Computed values

r2SCAN meta-GGA predicts that SrRu2O4 (I41/amd, #141) has a bulk modulus K of 157 GPa. r2SCAN meta-GGA gives Gd2Si2O7 (P21/c, #14) a V/N of 12 Å^3/atom. In experiments on Gd2Si2O7 (P-1), the volume is 12.29 Å³/atom (diffraction). r²SCAN+rVV10 predicts that Co3In2P4 (P21/m, #11) has a crystal density of 6.44 g cm⁻³, a formation energy with respect to competing phases of 90 meV atom⁻¹, a cohesion energy of 4.17 eV atom⁻¹ and a DOS at E_F of 0.36 per eV per atom. r²SCAN+U+rVV10 predicts that NaFeO(SeO3) (P21/c, #14) has a formation energy from the elements of -1.4 eV atom⁻¹. r2SCAN meta-GGA gives Ir4Ge3 (Pnma, #62) a V/N of 15 Å^3/atom. HSE06 hybrid DFT predicts that NiRh2O4 (Fd-3m) has a computed bandgap energy of 2.5 eV. r²SCAN+rVV10 gives GeTaWS7 (P1) a V/N of 22 Å^3/atom. r²SCAN+rVV10 gives Al2MoSe4 (P-1, #2) a computed direct band gap of 0.55 eV. r2SCAN meta-GGA predicts that the LiRhSn (21-30) surface (P63/mmc, #194) (remark: perhaps lowered by a distortion) has a surface formation energy of 0.9 J m-2. r2SCAN meta-GGA predicts that LiMn2Zn (F-43m) has a magnetization M of 0.0 μB/atom. r²SCAN+rVV10 predicts that Sc3Si4Bi3 (P2/m) has a V/N of 23 Å^3/atom. r²SCAN+rVV10 gives KIn3Al4Se8 (P1, #1) a formation energy from the elements of -0.9 eV atom⁻¹.